Calculated properties

LiNbO3-type lithium tantalate, at the r2SCAN geometry | G0W0 from r2SCAN | calculated bandgap energy: 5.9 eV; vs measured: band gap = 4.6 eV
Ni3V2O8 (Cmce) | vdW-DF-cx | calculated bandgap energy: 0.8 eV; vs measured: band gap = 2.29 eV (Kagome staircase, single crystal, 300 K, optical absorption)
calcium zinc phosphide (CaZn₂P₂) (No. 164), at the r2SCAN geometry | HSE06 | calculated bandgap energy: 1.5 eV
α-cobalt iodide, structure optimized with r2SCAN+rVV10+U | LAK | calculated bandgap energy: 1.3 eV
CdI2-type cobalt bromide | vdW-DF-cx | calculated bandgap energy: 0.1 eV; vs measured: CoBr2 (P-3m1): band gap = 3.0 eV (film, 1 layer, scanning tunnelling spectroscopy)
In6S7 (P21/m) | BLYP | calculated bandgap energy: 0.7 eV; vs measured: band gap = 0.64 eV (single crystal, electrical conductivity and Hall coefficient against temperature)
tetrapotassium hexaniobate (No. 33) | PBE0 | calculated bandgap energy: 5.2 eV; vs measured: band gap = 3.4 eV (layered structure)
FeSi-type osmium monosilicide, at the r2SCAN geometry | QSGW with the vertex | calculated bandgap energy: 0.7 eV; vs measured: band gap = 0.34 eV (direct)
MgTe2O5 (Pbcn) | r2SCAN+rVV10, corrected for spin-orbit coupling | calculated bandgap energy: 2.6 eV
ZnWO4 (P2/c), on the r2SCAN structure | TASK | calculated bandgap energy: 3.7 eV
potassium peroxide (No. 64) | HSE06+D3 | calculated bandgap energy: 4.2 eV
cubic copper(I) nitride | PBE0 | calculated bandgap energy: 1.6 eV; vs measured: optical gap = 1.92 eV (anti-ReO3, UV-vis absorption)
Ba₃Tb₂P₄S₁₆ (No. 60), at the r2SCAN geometry | DD-r2SCANH (remark: 4f levels left out) | calculated bandgap energy: 4.1 eV
thallium bismuth sulfide (No. 166) | BLYP | calculated bandgap energy: 0.7 eV; vs measured: band gap = 0.4 eV
PbO-type iron(II) telluride | vdW-DF2 | calculated bandgap energy: 0.0 eV
jalpaite Ag₃CuS₂ | BLYP (remark: it relaxed far from the starting structure) | calculated bandgap energy: 0.2 eV; vs measured: band gap = 1.05 eV (room-temperature tetragonal, powder, 300 K, diffuse reflectance)
Tl2Hg3S4 (C2/c), on the r2SCAN+rVV10 structure | CAM-B3LYP | calculated bandgap energy: 4.9 eV; vs measured: optical gap = 2.05 eV (at an unstated temperature)
beta-gallium(II) sulfide (No. 194), r2SCAN+rVV10 optimized structure | r2SCAN0 | calculated bandgap energy: 3.2 eV; vs measured: band gap = 2.5 eV
chalcopyrite ZnSnAs2 (I-42d), on the r2SCAN+rVV10 structure | TASK | calculated bandgap energy: 0.8 eV; vs measured: band gap = 0.75 eV
potassium copper sulfide (KCu₃S₂) (No. 12) | HSE06 | calculated bandgap energy: 1.5 eV; vs measured: band gap = 1.46 eV (powder, UV-vis absorption)
IrSe2 (Pnma), on the r2SCAN structure | B3LYP | calculated bandgap energy: 1.1 eV; vs measured: optical gap = 1.0 eV (298 K, approximate)
TlInP₂Se₆ (No. 2) | HSE06+D3 (remark: D3 may have made this false) | calculated bandgap energy: 2.2 eV
NaCl-type calcium telluride | r2SCANh | calculated bandgap energy: 2.5 eV; vs measured: optical gap = 4.1 eV
ScSI (No. 59), r2SCAN+rVV10 optimized structure | G0W0 from r2SCAN | calculated bandgap energy: 3.4 eV